First-principles data

crystal; symmetry; system; functional; remark; average volume per atom [Å^3/atom]; lab value
ZnSn₃O₄; Pmm2, #25; ε_biax = +2% in the (001) plane; PBE+D3(BJ); -; 17.8; -
ZrTe₂ (zirconium ditelluride); P-3m1, #164; ε_biax = +0.5% in the (0001) plane; LDA; -; 28.7; -
SnO2; Fd-3m; -; PBE+D2; -; 29.3; SnO2 (P42/mnm): volume = 11.92 Å³/atom (diffraction)
HfSiO₄ (hafnium silicate); Cmmm, #65; -; r2SCAN; -; 10.1; HfSiO4 (I41/amd): volume = 10.73 Å³/atom (diffraction)
Al₂CuNi; P2/m, #10; ε_biax = -1% in the (001) plane; EAM (force field); doubtful: it relaxed to a cell whose proportions differ from the given one's by over 8%; 14.0; -
ordered Ga₀.₅Al₀.₅Sb; P3m1, #156; -; PET-MAD-S 1.6 (machine-learned potential); -; 29.2; -
Mo₂VN₃; P6₃/mmc, #194; -; PBEsol; -; 9.3; -
Ru₄NbTa₂Ti; Cmmm, #65; external pressure of 8 GPa; PET-OMAD-S (machine-learned potential); -; 14.7; -
NiCo₂Fe; P-6m2, #187; -; PBEsol; -; 10.5; -
Al₅Cu₄Ni₃; Cmm2, #35; -; SevenNet-0 (machine-learned potential); doubtful: it relaxed to a cell whose proportions differ from the given one's by over 8%; 13.2; -
ordered Ge₀.₁₂₅Si₀.₈₇₅; Amm2, #38; ε_biax = -1% in the (100) plane; GFN1-xTB (tight binding); -; 22.0; -
Fe6Co6PtNi; P4mm; +1% biaxial strain in the (100) plane; PBE; -; 11.9; -
VZrC₂; P4/mmm, #123; ε_biax = +1.5% in the (001) plane; PBE; -; 11.4; -
AlTlBi₂O₆; P4/mmm, #123; -; PBE; -; 13.5; -
ordered HfSn₀.₅Ge₀.₅O₄; Immm, #71; ε_[100] = +2.4%, uniaxial; PBEsol; -; 11.7; -
SnZrHfS₆; P3m1, #156; -; PBE; -; 21.8; -